{"compound": "wurtzite zinc oxide", "system": "point defect N_O, 1 × 10^20 defects per cm^3, each with charge +1 and 2 unpaired electrons, no phonon scattering by free carriers", "method": "r²SCAN + T-matrix and Boltzmann transport", "remark": "this method missed its lab check on dopants that give free carriers; the defect's scattering is probably a little low; leaves out scattering by the defect's spin or reorientation; the longest shear waves are probably too slow; sensitive to a small gap between the defect's levels", "average rate of phonon scattering by defects at 0.5 THz [ns⁻¹]": 0.18, "average rate of phonon scattering by defects at 1 THz [ns⁻¹]": 1.9}
{"compound": "gaseous Mg(NH2)(NHtBu)", "system": "name: amido(tert-butylamido)magnesium", "method": "G0W0@ωB97X-D3(BJ)//ωB97X-D3(BJ)", "remark": "not checked against measurements", "ionisation energy of occupied level 14, counted from the highest, degenerate levels grouped [eV]": 22.3, "ionisation energy of occupied level 15, counted from the highest, degenerate levels grouped [eV]": 23.4, "ionisation energy of occupied level 16, counted from the highest, degenerate levels grouped [eV]": 24.9, "ionisation energy of occupied level 17, counted from the highest, degenerate levels grouped [eV]": 26.6}
{"compound": "bare Au(111) substrate", "system": "ordered monolayer of the thiol C11H24OS (R-SH → RS* + ½ H2, R = 11-hydroxyundecyl), coverage 4.58 molecules nm⁻², 1 per surface cell", "method": "BEEF-vdW on rev-vdW-DF2 geometries", "remark": "not checked against measurements; without the metal adatoms that real thiolates bind; without the herringbone reconstruction", "energy of reaction per attached molecule starting from the unfunctionalised substrate and the gas (negative if downhill) [eV]": -0.77}
{"compound": "hafnium carbide", "space_group": "Fm-3m", "system": "vacancy-mediated Ir diffusion, occupying the Hf lattice site, associated with a missing Hf atom", "method": "RPBE on r²SCAN geometries", "remark": "not checked against measurements", "E_b(solute–vacancy), with E_b > 0 for attraction [eV]": 1.31}
{"compound": "Sc adatom on free-standing graphene with a F-passivated six-atom pore (one ring missing), one F on each of the 6 rim atoms", "method": "rev-vdW-DF2 on r²SCAN+rVV10 geometries", "remark": "not checked against measurements; a trap on the path costs more to leave; leaving the opening costs more", "E_b for penetration through the sheet, from the landing site [eV]": 0.24}
{"compound": "(11-20) face of alpha-AlF3", "system": "ligand transfer F* + B(CH3)3 → CH3* + BF(CH3)2, which hands CH3 to a top Al atom (originally bonded to 5 F), 1.39 nm² surface cell", "method": "r²SCAN+rVV10", "remark": "not checked against measurements", "reactant adsorption energy before reaction (negative means binding) [eV]": -0.75, "overall reaction energy, separated reactants to separated products [eV]": 0.23, "final-state energy before desorption, relative to the separated reactants [eV]": -0.52, "desorption energy of the gaseous reaction product [eV]": 0.75}
{"compound": "amorphous InGaZnO4 with a surface OH density of 6.9 nm⁻²", "system": "gain peak (mostly the O-H stretch of OH bonded to Ga and Hf) in the infrared difference spectrum (after less before, reacting groups only, field normal to the surface, 20 cm-1 line width) of the step O-H* + HfCl4 → O-HfCl3* + HCl, cell area 1.2 nm²", "method": "r²SCAN+rVV10", "remark": "such values missed their lab check in r2SCAN+rVV10; one small patch, and a learned potential made the glass; the product may have lower forms", "harmonic frequency ω [cm-1]": 3752}
{"compound": "amorphous In-Zn oxide (In:Zn = 1:3)", "system": "In atom (with a share of the trapped electrons; neighbours O at 2.12, 2.15, 2.17 and 2.33 Å; nearest metal In at 2.86 Å; 2.04 Å from the defect) at an O vacancy (charge 0; the missing O was bonded to 3 In and 1 Zn; nearest metals In at 1.8 Å, In at 2.0 Å, Zn at 2.5 Å, In at 2.7 Å and In at 3.5 Å)", "method": "LAK ΔSCF on r²SCAN geometries", "remark": "not checked against measurements; a learned potential made the glass; it may ionize in a larger cell", "core-electron binding energy shift ΔCEBE of In 3d from the In mean in the defect-free film [eV]": -0.26}
{"compound": "α-alumina", "space_group": "R-3c", "system": "point defect Re_Al, spin magnetic moments of 2 and 3 μB in charge states +2 and +1, respectively", "method": "r²SCAN + one-dimensional multiphonon theory with HSE06 coupling", "remark": "depends on where the coupling is taken; such values missed their lab check badly, and real capture can be far faster", "direct non-radiative multiphonon capture cross-section for holes at 300 K, defect initially in charge state +1 [cm²]": 2.6e-19}
{"compound": "interstitial H in non-crystalline In-Sn oxide of metal ratio In:Sn = 9:1", "system": "E_F = E_CBM, μ = ½E(H2)", "method": "HISS", "remark": "a learned potential made the glass; not checked against measurements", "standard deviation of the site-dependent formation energy for the charge state q = +1 [eV]": 0.19, "formation energy standard deviation across sites (charge -1, -1 state restricted to the hydride) [eV]": 0.38}
{"compound": "otherwise H-covered Ge(110)", "system": "reaction SnCl3* + H* → SnCl2* + HCl(g) (elimination from an adsorbed fragment; the group's Cl leaves with the other site's H) at two bonded surface atoms (Ge-SnCl3 and Ge-H), 1.36 nm² cell", "method": "HSE06-D3(BJ)//r²SCAN+rVV10", "remark": "not checked against measurements; the path's product lies well above the lowest", "energy change of reaction, final state = separated products [eV]": 2.04}
{"compound": "baddeleyite-type hafnium oxide", "system": "Nb_Hf–Zr_Hf complex, charge 0, spin 1/2, about C1 symmetry, nucleus: Hf with 7 O at 2.05 to 2.25 Å, 3.45 Å from the atom with the most spin", "method": "HSE", "remark": "hardly checked against measurements for such a metal; the isotropic part lacks core polarization", "¹⁷⁷Hf A-tensor eigenvalue of smallest magnitude [MHz]": 6.73, "intermediate-magnitude principal value of the ¹⁷⁷Hf hyperfine tensor [MHz]": 7.12, "¹⁷⁷Hf HFC principal value A_ii (greatest in magnitude) [MHz]": 7.32}
{"compound": "amorphous In2O3", "system": "In atom (bonded to 5 O; 3.30 Å from the defect) at an O vacancy holding two H (charge 0; as two H on metals; the missing O was bonded to 4 In; nearest metals In at 2.1 Å, In at 2.2 Å, In at 2.4 Å, In at 2.9 Å and In at 3.9 Å)", "method": "r²SCAN", "remark": "not checked against measurements; a learned potential made the glass; with the core hole its sign may differ", "initial-state In 1s core-level binding energy shift relative to the In average in the defect-free film [eV]": -0.02, "In 1s binding energy shift without final-state effects, relative to the same atom in the absence of the defect [eV]": 0.09}
{"compound": "rhodium aluminide", "space_group": "Pm-3m", "method": "RPBE on r²SCAN geometries", "formation energy [eV/atom]": -1.06, "experimental value": "formation enthalpy = -212.7 kJ/mol (powder, direct synthesis calorimetry)"}
{"compound": "4H-polytype SiC(0001) with every topmost Si atom bearing one OH", "system": "ordered monolayer of the silanetriol C4H12O3Si (O-H* + R-Si(OH)3 → O-Si(OH)2R* + H2O, R = butyl), coverage 4.88 molecules nm⁻², 2 per surface cell", "method": "r²SCAN+rVV10 on rev-vdW-DF2 geometries", "remark": "not checked against measurements; on the hexagonally stacked one of this polytype's two terraces; the silanes aren't cross-linked", "energy of reaction per attached molecule starting from the unfunctionalised substrate and the gas (negative if downhill) [eV]": -0.18}
{"compound": "wurtzite GaN", "space_group": "P63mc", "system": "B on Ga's site next to a vacancy of N, charge +3, Cs symmetry, local vibrational mode: the 8th highest of 9, in a phonon gap", "method": "r²SCAN", "remark": "its lab check passed, but had no case like this", "Δω_harm (¹¹B→¹⁰B at defect B) [cm-1]": 4.1}
{"compound": "zinc-blende SiGe", "space_group": "F-43m", "system": "P on Ge's site next to interstitial O, an ordered alloy, charge 0, spin 1/2, about Cs symmetry, nucleus: Ge with 4 Si at 2.40 to 2.41 Å, 7.86 Å from the atom with the most spin, mean of 4 alike", "method": "PBEsol on HSE06 geometries", "remark": "this charge is never the stable one; probably depends on the cell's size; sensitive to the k-mesh; rough, as it's sensitive to the k-mesh; the isotropic part lacks core polarization", "a_iso(⁷³Ge) [MHz]": -13.6, "⁷³Ge axial hyperfine parameter b (defined by A∥ = a + 2b) [MHz]": -0.16}
{"compound": "wurtzite aluminum nitride", "system": "Sc_Al–N_i complex, ground-state configuration in each charge state", "method": "HSE", "remark": "not checked against measurements", "minimum principal component of the elastic dipole tensor, charge state +1, Fermi level at the valence band maximum (positive for expansion) [eV]": 19.9, "second-largest principal value of the elastic dipole tensor P_ij at q = +1 with the Fermi level at the valence band edge (positive sign for expansion) [eV]": 20.1, "P_1 in the +1 charge state for E_F = E_v (elastic dipole principal values ordered P_1 ≥ P_2 ≥ P_3, positive for dilatation of the crystal) [eV]": 30.5}
{"compound": "HCOOH(ads) → COOH(ads) + H(ads) on Rh(211) with 1.7 nm⁻² of preadsorbed hexafluoroacetylacetonate", "system": "1.78 nm² cell, hfac: hexafluoroacetylacetonate", "method": "optB88-vdW//rev-vdW-DF2", "remark": "not checked against measurements; the layer has a lower arrangement that the search missed; the search may have missed a lower arrangement of the layer", "reaction energy for separately adsorbed reactants and products [eV]": -0.56}
{"compound": "rhenium", "space_group": "P63/mmc", "system": "F trapped at a vacancy, F at a site neighboring 3 Re", "method": "r²SCAN", "remark": "rough, from a coarse k-mesh", "relaxation volume ΔV_rel [Å^3]": 0.0}
{"compound": "gaseous GeFI", "system": "name: fluoroiodogermylene", "method": "G0W0@ωB97X-D3(BJ)//ωB97X-D3(BJ)", "ionisation energy of occupied level 1, counted from the highest, degenerate levels grouped [eV]": 9.9, "ionisation energy of occupied level 2, counted from the highest, degenerate levels grouped [eV]": 10.2, "ionisation energy of occupied level 3, counted from the highest, degenerate levels grouped [eV]": 10.2, "ionisation energy of occupied level 4, counted from the highest, degenerate levels grouped [eV]": 13.9, "ionisation energy of occupied level 5, counted from the highest, degenerate levels grouped [eV]": 14.9, "ionisation energy of occupied level 6, counted from the highest, degenerate levels grouped [eV]": 17.8}
{"compound": "Zn2SnO4 (P4122):Ga_Zn 6.25%, 1.5×10²¹ cm⁻³", "system": "periodic supercell, dopant charge state q = 0, site next to 6 O, undoped r2SCAN cell parameters, site point group 2, SOC not included", "method": "HSE06 on r²SCAN geometries", "remark": "not checked against measurements; another form is close in energy, and other methods may prefer it", "Ω_cell × rms electron–dopant matrix element M_kk′ for k and k′ 0.81 Å⁻¹ apart at 1.69 eV from the band edge [eV Å³]": 22}
{"compound": "WS2 (monolayer)", "system": "one impact of a neutral 25 eV Ar atom, incidence along the surface normal, lateral distance 1.08 Å to an S at the top and 1.12 Å to a W 1.6 Å below the top, slab temperature 0 K, at peak projectile force", "method": "PBEsol on r²SCAN geometries", "remark": "not checked against measurements; one trajectory, not a mean", "E_pot − E_pot(slab at rest, projectile at ∞) [eV]": 9.97}
{"compound": "Si(001)-(2×1) slab with the remaining surface sites passivated by hydrogen", "system": "band of the bend of CH bonded to C and Si (the lower in wavenumber of 2 such; one mode per cell) at the reacting site after the step C2H2(g) → C2H2* (at the two atoms of one dimer (bare Si and bare Si)), cell area 2.4 nm²", "method": "r²SCAN+rVV10", "remark": "the product may have lower forms", "harmonic frequency ω [cm-1]": 704, "harmonic vibrational frequency upon H-to-D isotopic substitution [cm-1]": 554}